DFT results

crystal  space group  case  method  remark  result  measured
TiMoCu  P4/nmm  neutral Ti_Cu center, 24-atom supercell, elemental reference states  r2SCAN  -  formation energy 1.3 eV  -
CuPd₆AuSn₄  P3̄m1  Ag_Au center, site fraction 1/4  r2SCAN+SOC  doubtful: it includes the strain energy of another functional's geometry  substitution energy -0.1 eV  -
Ni₅InP  P4/mmm  Co_Ni center (12-fold site), site fraction 1/20  PBEsol  -  substitution energy 0.7 eV  -
RuRhAlSi  F-43m  (110) surface, 6.2 Å film  LDA  -  density of states within about 0.2 eV of the Fermi level 0.549 states/eV per atom  -
LaYRuCu  -  (110)-oriented film, thickness of about 7 Å, with substitution of the outermost Cu by Au  PBEsol  -  work function 3.3 eV  -
FrRb2TaTe4  I-42m  neutral Rb vacancy, 32-atom cell, from the pure elements  PET-MAD-S 1.6 (machine-learned potential)  -  formation energy 2.3 eV  -
Sc₂IrCo(110) slab  Fm3̄m  t_film = 4.4 Å  r2SCAN  -  density of states within about 0.2 eV of the Fermi level 0.911 states/eV per atom; spin polarisation near the Fermi level -40.26 %; largest spin moment on one atom 1.543 μB  -
Ni₂Ga₂Al  -  (112̄0)-oriented film, about 8 Å thick, orientation given in the ordered crystal's axes, with tin in place of the outermost aluminum  HISS  -  density of states within about 0.2 eV of the Fermi level 0.298 states/eV per atom  -
Hf2SnSSe5  P3m1  Zr substituting for Sn, 1 in 4  PBEsol  doubtful: it includes the strain energy of another functional's geometry  substitution energy -2.5 eV  -
Sc₅Sn₃  P6₃/mcm  Ga_Sn center, site fraction 1/12  HSE06  -  density of states within about 0.4 eV of the Fermi level 0.466 states/eV per atom  -
Mn₄Al₃(001) slab  I4/mmm  t_film = 10.4 Å  r2SCAN  -  density of states within about 0.2 eV of the Fermi level 0.956 states/eV per atom  -
HgZn₅S₄Te₂  R3  neutral Hg_S center (site 1 of 2), 24-atom simulation cell  HSE06  -  calculated widest gap near the Fermi level 1.335 eV; calculated gap between filled and empty levels 1.335 eV  -
Sr2Ca2Bi2S  Fmmm  -  HSE06  -  volume 34 Å³ per atom  -
La₂ScIr₄Ga₃  C222  -  PBEsol  -  density of states within about 0.4 eV of the Fermi level 0.574 states/eV per atom  -
iron diantimonide (FeSb₂)  Pnnm  (010) surface plane, t_film = 16.1 Å  PBEsol  doubtful  work function 4.7 eV  -
Mg3RhGa2  Immm  (001) surface, 7.7 Å film  WC  -  work function 3.3 eV  -
Ba₂Sr₂Zn  I4/mmm  -  r2SCAN+D3(BJ)  -  density of states within about 0.4 eV of the Fermi level 1.087 states/eV per atom  -
Ag2CdSiSe2Te2  Fmm2  (110) surface, 12.1 Å film  PBEsol  doubtful: the cells may differ in a second way, such as a distortion that only some of them made, so their differences needn't come from the stated change  surface energy 0.4 J/m²  -
B-type lutetia(100) slab  -  t_film = 11.2 Å  r2SCAN  -  calculated band gap 3.8 eV  bulk Lu2O3 (Ia-3): band gap = 5.5 eV (optical edge)
MoRu₃Al₂  Cmmm  -  r2SCAN  -  density 9.087 g/cm³; mean distance to the nearest neighbour 2.593 Å; lattice constant a 4.277 Å; lattice constant b 12.82 Å; lattice constant c 6.041 Å; mean distance from Mo to its 8 nearest neighbours 2.621 Å  -
BaMg2AgZn  I4mm  Au substituting for Ag, 1 in 9  r2SCAN+SOC  -  density of states within about 0.4 eV of the Fermi level 0.628 states/eV per atom  -
Sc₂CoAl₃  P6₃/mmc  -  HSE06  -  calculated band gap 0.0 eV  -
ScHfN(112̄0) slab  P3m1  t_film = 4.8 Å  rMS-RPBEl  -  density of states within about 0.2 eV of the Fermi level 1.054 states/eV per atom  -
Fe₃Ga₂Si₄  Cmcm  -  r2SCAN  -  lattice constant a 3.599 Å; lattice constant b 12.18 Å; lattice constant c 10.07 Å; density 6.311 g/cm³; mean distance to the nearest neighbour 2.359 Å; mean distance from Si to its 7 nearest neighbours 2.422 Å  -